{"formula": "hexagonal GeHf₂N", "sg": "P6₃/mmc", "case": "at the lattice parameters of Ti₂GeN", "xc": "HSE03+SOC", "calculated band gap E_g [eV]": 0.00}
{"formula": "Ti4PdAu", "sg": "Cmmm", "xc": "PBEsol", "frequency of the lowest Γ-point optical mode (negative values denote imaginary frequencies) [cm^-1]": -35.29}
{"formula": "tetragonal FeGa₅Hf", "sg": "P4/mmm", "xc": "HSE06", "average DOS within approximately ±0.2 eV of the Fermi level [states/eV per atom]": 0.270}
{"formula": "trigonal Hf₂N₂S", "sg": "P3̄m1", "xc": "vdW-DF-cx", "calculated band gap E_g [eV]": 0.80}
{"formula": "rhombohedral AgCdCl₆NaPb", "sg": "R3", "xc": "SOGGA", "electron effective mass [m₀]": 0.94}
{"formula": "L10 AuCu", "sg": "P4/mmm", "case": "-2.4% uniaxial strain along [001]", "xc": "r2SCAN", "remark": "doubtful: the k-mesh, or the interpolation on it, may be too coarse", "a-axis lattice constant [angstrom]": 2.841, "unit-cell parameter c [angstrom]": 3.599, "maximum distance from Cu to its first-shell neighbors [angstrom]": 2.841, "mean strain normal to the load axis [%]": 1.205, "experiment": "unstrained AuCu (P4/mmm): a = 2.8, c = 3.67 Å (X-ray diffraction)"}
{"formula": "tetragonal Al₃Rh₂", "sg": "I4/mmm", "xc": "r2SCAN", "average DOS within approximately ±0.2 eV of the Fermi level [states/eV per atom]": 0.553, "direction-averaged Drude plasma frequency [eV]": 4.353, "intraband plasma frequency ω_p (E ∥ ab) [eV]": 4.990, "c-axis Drude plasma frequency [eV]": 2.654, "orientationally averaged ρλ figure of merit [10⁻¹⁶ Ω m²]": 10.91, "bulk resistivity × MFP, basal plane [10⁻¹⁶ Ω m²]": 8.323}
{"formula": "hexagonal AuCaSb", "sg": "P6₃mc", "xc": "GAM", "remark": "doubtful: this method may have relaxed the cell to another structure than the given one", "atomic volume [Å^3/atom]": 27.3, "experiment": "AuCaSb (P63/mmc): volume 23.85 Å³/atom (diffraction)"}
{"formula": "hexagonal B₂Nb₄OSn", "sg": "P6̄m2", "xc": "LDA", "average DOS within approximately ±0.2 eV of the Fermi level [states/eV per atom]": 0.447}
{"formula": "trigonal Hf₃PtSe₈", "sg": "P3̄m1", "case": "(0001) plane strained biaxially by +1.6%", "xc": "HSE06+D3(BJ)", "remark": "without LO-TO splitting", "maximum zone-center phonon frequency (no LO-TO splitting) [cm^-1]": 246}
{"formula": "GeO2", "sg": "Fm-3m", "xc": "SCAN+rVV10", "total-energy difference E − E_Pa3̄ [meV atom⁻¹]": 525.7}
{"formula": "Ga2S2Se", "sg": "Cc", "xc": "HSE06", "atomic volume [Å^3/atom]": 23.6}
{"formula": "cubic HfZn₄Zr", "sg": "F4̄3m", "xc": "HSE06", "average DOS within approximately ±0.2 eV of the Fermi level [states/eV per atom]": 1.037}
{"formula": "tetragonal BaCuLaO₄", "sg": "I4mm", "case": "(001) plane strained biaxially by +2%", "xc": "PBEsol", "atomic volume [Å^3/atom]": 13.9}
{"formula": "rhombohedral F₆PbRu", "sg": "R3̄", "xc": "BEEF-vdW", "remark": "doubtful: it includes the strain energy of another functional's geometry", "formation enthalpy [eV/atom]": -2.10}
{"formula": "orthorhombic Ba₅P₄", "sg": "Cmce", "case": "(001) plane strained biaxially by +3%", "xc": "r2SCAN", "maximum distance from Ba to its first-shell neighbors [angstrom]": 4.071, "(001) out-of-plane strain [%]": -1.710}
{"formula": "tetragonal Cu₄Li₂Pt", "sg": "I4/mmm", "case": "at the lattice parameters of PtAu₂Cu₄", "xc": "LDA (VWN)", "average DOS within approximately ±0.2 eV of the Fermi level [states/eV per atom]": 0.321}
{"formula": "Hg2SnSiP4", "sg": "I-4", "xc": "TM", "calculated E_g^dir [eV]": 0.650}
{"formula": "hexagonal BaGa₂Sn₃", "sg": "P6/mmm", "xc": "r2SCAN+SOC", "formation enthalpy [eV/atom]": -0.20}
{"formula": "monoclinic C₃Ca₂", "sg": "C2/m", "xc": "r2SCAN", "ρ [g/cm^3]": 2.648, "mean nearest-neighbour distance [angstrom]": 1.803, "a-axis lattice constant [angstrom]": 5.382, "cell parameter along the b axis [angstrom]": 5.281, "unit-cell parameter c [angstrom]": 5.293, "lattice angle β of the conventional cell [deg]": 104.4}
{"formula": "tetragonal Ga₂PtRu", "sg": "P4/mmm", "xc": "PET-MAD-S 1.6 (machine-learned potential)", "atomic volume [Å^3/atom]": 14.0}
{"formula": "tetragonal AgNaS₄SnZn", "sg": "I4̄", "xc": "PBEsol", "remark": "doubtful", "mean high-frequency relative permittivity": 6.439, "long-wavelength index of refraction (isotropic average)": 2.537}
{"formula": "monoclinic Sb₃ScSe₄Te₂", "sg": "Pm", "xc": "rev-vdW-DF2", "calculated E_g^dir [eV]": 0.547}
{"formula": "Al4NPAs2", "sg": "Pm", "xc": "GFN1-xTB (tight binding)", "bulk modulus B [GPa]": 70}
{"formula": "tetragonal CoNiPt₄", "sg": "P4/mmm", "case": "uniaxial strain ε = +0.75% along [100]", "xc": "LDA", "net magnetization [Bohr magnetons per atom]": 0.61}
{"formula": "rhombohedral BiFeO3", "sg": "R3c", "xc": "PBEsol+DMFT", "max. long-lived d moment (PM state) [Bohr magnetons]": 4.685, "largest instantaneous d-electron local moment [Bohr magnetons]": 4.713}
{"formula": "tetragonal Ga₂S₂Te", "sg": "I4₁md", "xc": "HSE06", "atomic volume [Å^3/atom]": 26.2}
{"formula": "tetragonal Au₂S₄SnZn", "sg": "I4̄2m", "xc": "HSE06", "electron effective mass [m₀]": 0.07}
{"formula": "cubic K₂O₆OsSr", "sg": "Fm3̄m", "xc": "r2SCAN+D3(BJ)", "atomic volume [Å^3/atom]": 15.5}
{"formula": "monoclinic HgMgSeTe₃Zn₂", "sg": "Cm", "xc": "r2SCAN", "average bond length from Se to its 4 closest atoms [angstrom]": 2.572, "average bond length from Te to its 4 closest atoms [angstrom]": 2.729}
{"formula": "monoclinic CdCu₂S₂Se₂Sn", "sg": "C2", "xc": "PBEsol", "θ_D^el [K]": 247.3}
{"formula": "orthorhombic diantimony triselenide", "xc": "r2SCAN+D3(BJ)", "atomic volume [Å^3/atom]": 27.7, "experiment": "volume 26.92 Å³/atom (diffraction)"}